{"compound": "rhombohedral Bi2SeTe2", "space_group": "R3m", "method": "LDA", "volume [Å³/atom]": 31.0}
{"compound": "orthorhombic Zn3SSe2", "space_group": "Imm2", "method": "SevenNet-l3i5 (machine-learned potential)", "volume [Å³/atom]": 22.5}
{"compound": "rhombohedral cesium hexafluoroniobate (CsNbF6)", "space_group": "R-3", "system": "-1.5% uniaxial strain along [0001]", "method": "PBEsol", "remark": "doubtful", "volume [Å³/atom]": 18.5, "measured": "unstrained CsNbF6 (R-3): volume = 18.22 Å³/atom (diffraction)"}
{"compound": "rhombohedral Hf2Ti2C3N", "space_group": "R3m", "system": "+0.8% uniaxial strain along [1-100]", "method": "PBE", "volume [Å³/atom]": 11.3}
{"compound": "hexagonal Nb5N6", "space_group": "P6_3/mcm", "system": "+3% biaxial strain in the (0001) plane", "method": "MACE-MPA-0 (machine-learned potential)", "volume [Å³/atom]": 11.7, "measured": "unstrained Nb5N6 (P63/mcm): volume = 11.02 Å³/atom (diffraction)"}
{"compound": "tetragonal ordered In0.5Ga0.5N", "space_group": "P-4m2", "method": "rSCAN", "volume [Å³/atom]": 13.4}
{"compound": "TiSi2O6", "space_group": "C2", "method": "MACE-MPA-0 (machine-learned potential)", "volume [Å³/atom]": 15.2}
{"compound": "tetragonal HfTaC2", "space_group": "P-4m2", "system": "+2% biaxial strain in the (100) plane", "method": "r2SCAN+rVV10", "volume [Å³/atom]": 15.1}